First-principles data

Compound & Symmetry & System & lab value & Method & Remark & Result \\
\hline
ordered GeS0.5Se0.5 & P21/m & two-dimensional (2D) nanosheet, layer number N = 1 & GeS0.5Se0.5 (alloy, Pnma): ionisation energy 5.6 eV (XPS) & HSE06@PBE & - & ionization potential 4.93 eV \\
ordered Ge0.75Si0.25 & P3m1 & neutral Ge on the Si site (Ge(Si)), 36-atom simulation cell & - & PBEsol & - & mean outward shift of the defect site's first shell of neighbours 0.039 Å; largest shift of a host atom 0.046 Å \\
CoFe2 & - & thin (010)-oriented layer, film thickness ~8 Å, {110}-oriented with respect to the parent cubic axes, Mn in place of the outermost Fe & - & PBEsol & - & work function 4.92 eV \\
GeSiW & P3212 & (0001) surface plane, 4.5 Å thick film & - & HSE06 & - & calculated band gap 0.00 eV \\
Cd5SSe4 & Imm2 & neutral S-on-Se antisite (site 2 of 2), 30-atom cell, from the pure elements & - & PBE & - & formation energy -0.03 eV \\
ordered GaTe0.5Se0.5 & P-3m1 & neutral Cu in an interstitial position (Cu(i)), 32-atom simulation cell & GaTe0.5Se0.5 (alloy, monoclinic, C2/m): band gap 1.8 eV (nanostructure, photoluminescence) & PBE+D3(BJ) & - & calculated widest gap near the Fermi level 0.288 eV; calculated gap between filled and empty levels 0.000 eV \\
WSTe & P-6m2 & neutral S-on-Te antisite, under -1.2% of biaxial strain in the (0001) plane, 24-atom cell, from the pure elements & - & MACE-MPA-0+D3(BJ) (machine-learned potential) & - & formation energy -1.48 eV \\
ordered Nb0.5Ta0.5Mo & Fm-3m & - & - & PBEsol & - & volume 16.3 Å³/atom \\
RuIr & - & (0001) film, about 9 Å thick ({0001} on the underlying hexagonal axes), with Co for the outermost Ir & - & LDA & - & work function 5.00 eV \\
Pt2ScTa & Amm2 & (010) surface plane, 4.4 Å thick film & - & PBEsol & - & mean distance to the nearest neighbour 2.603 Å; distance between the film's outermost nuclei 3.013 Å; shortest distance between two atoms 2.486 Å \\
C10GeSi8Sn & P1 & - & - & WC & doubtful: it includes the strain energy of another functional's geometry & energy of mixing from SnSi4C5 and GeSi4C5 in the Cm structure 4.186 meV/atom \\
diamond-cubic Ge & - & (001) surface plane, slab thickness 10.0 Å, H-passivated & - & RPBE & - & surface energy relative to the bulk and H2 molecules 0.637 J/m² \\
GaAlAsSb & Pmm2 & Zn substituting for Ga, 1 in 8 & - & revPBE+D3(BJ) & doubtful: it includes the strain energy of another functional's geometry & substitution energy 0.58 eV \\
ilmenite-type GeMnO3 & R-3 & Sb on the Ge site (Sb(Ge)), 1 in every 8 substituted & - & PBEsol & - & lattice constant a 5.079 Å; lattice constant c 14.31 Å; mean distance from the doped site to its 6 nearest neighbours 2.138 Å; change in volume per atom 2.662 % \\
AlGaIn4N6 & P3m1 & - & - & PBE & doubtful: it includes the strain energy of another functional's geometry & formation energy -0.11 eV/atom \\
In2TeSe & R3m & - & - & r2SCAN+D3(BJ) & doubtful: it includes the strain energy of another functional's geometry & formation energy -0.53 eV/atom \\